compound	symmetry	system	theory	K0 [GPa]	expt.
6H-FeBaO3	P63/mmc, no. 194	-	r²SCAN	143	FeBaO3 (Pm-3m): bulk modulus = 120 GPa (powder X-ray diffraction in a diamond-anvil cell to 50 GPa)
orthorhombic CoHfGe	Pnma, no. 62	ISPIN = 1	r²SCAN	178	-
double perovskite UCaSr2O6	-	-	r²SCAN	109	-
tetragonal Al2MgSiN4	I-42m, no. 121	-	r2SCAN+rVV10	204	-
CsSe4	Pbcm	-	r2SCAN+rVV10	16	-
orthorhombic Rh5Cr	Cmmm, no. 65	-	r²SCAN	241	-
monoclinic Al7Ca2	C2/m, no. 12	-	r²SCAN	60	-
orthorhombic Sn2NiY3	Pnma, no. 62	-	r²SCAN	71	-